How well do first-principles methods describe Sr3Cu2Sc2O5S2 (I4/mmm)?

Lattice constant a: calculated: r2SCAN meta-GGA 4.068 Å; DFT (PBE) 4.09 Å; PBE0 4.066 Å; DFT (PBEsol) 4.041 Å; HSE06 hybrid DFT 4.066 Å; HSE06+D3 4.03 Å; PBE+D3 4.061 Å; LAK 4.098 Å; r²SCAN0 4.057 Å; r²SCAN+D4 4.058 Å; B3LYP 4.104 Å; r²SCAN+rVV10 4.058 Å; DFT-LDA 4.003 Å; vdW-DF3-opt2 4.066 Å | lab: 4.07 Å (powder X-ray diffraction)
Lattice constant c: calculated: AM05 25.73 Å; revPBE+D3 25.44 Å; rVV10 26.16 Å; DFT (PBEsol) 25.6 Å; optB88-vdW 25.91 Å; HSE06 hybrid DFT 26.04 Å; r²SCAN0 25.91 Å; LAK 26.36 Å; DFT (PBE) 26.18 Å; r2SCAN meta-GGA 25.92 Å; PBE0 26.03 Å; r²SCAN+rVV10 25.73 Å; revTPSS 25.77 Å; DFT-LDA 25.22 Å | lab: 25.985 Å (diffraction); 26.02 Å (powder X-ray diffraction)
Band gap: calculated: PBEsol-1/2, on the r²SCAN structure 3.00 eV; HSE06+D3 3.40 eV; r2SCAN meta-GGA 2.26 eV; r²SCAN with spin-orbit coupling, on the r²SCAN structure 2.24 eV; PBE+D3 1.92 eV; DFT (PBE) 1.66 eV; DD-r²SCANH with spin-orbit coupling 3.69 eV; HSE06 hybrid DFT 3.10 eV; optB86b-vdW 1.87 eV; DD-RSH-CAM with spin-orbit coupling, on the r²SCAN structure 4.05 eV; DFT-LDA 2.00 eV; mTASK, on the r²SCAN structure 3.29 eV; PBE0 3.75 eV; DFT (PBEsol) 1.84 eV | lab: 3.14 eV (undoped); 3.11 eV (powder, diffuse reflectance); 3.3 eV (polycrystal, 295 K, diffuse reflectance); 3.1 eV (optical gap, at an unstated temperature)
Volume: calculated: B3LYP 15.98 Å³/atom; MACE-MPA-0+D3(BJ) (machine-learned potential) 15.17 Å³/atom; PBE0 15.37 Å³/atom; r²SCAN+D3 15.08 Å³/atom; r²SCAN+rVV10 15.14 Å³/atom; DFT (PBEsol) 14.93 Å³/atom; revPBE+D3 14.98 Å³/atom; AM05 15.04 Å³/atom; HSEsol 14.9 Å³/atom; r2SCAN meta-GGA 15.33 Å³/atom; DFT-LDA 14.43 Å³/atom; HSE06 hybrid DFT 15.38 Å³/atom; DFT (PBE) 15.64 Å³/atom; RPBE 16.22 Å³/atom | lab: 15.42 Å³/atom (diffraction)